First-principles data

Calculations on NiCo₅Fe₆ (P3̄m1, no. 164) with SevenNet-l3i5 (machine-learned potential) yield a min. optical phonon freq. at Γ (imag. as negative) of 70.00 1/cm. Calculations on CuAgSb(100) surface (P4/nmm, no. 129) (12.5 Å film) with HISS yield a calculated VBM–CBM gap of 0.00 eV. Calculations on SnPt₂Y(101̄0) surface (P6₃/mmc, no. 194) (11.7 Å film) with HISS yield a density of electronic states g(E) within roughly 0.2 eV on either side of the Fermi level of 0.319 states/eV per atom. With GGA-PBEsol, we obtain for VCr2C2 (Cmc21) an average volume per atom of 9.0 Å3/atom. In the lab, VCr2C2 (Cmcm) shows a volume of 9.27 Å³/atom (diffraction).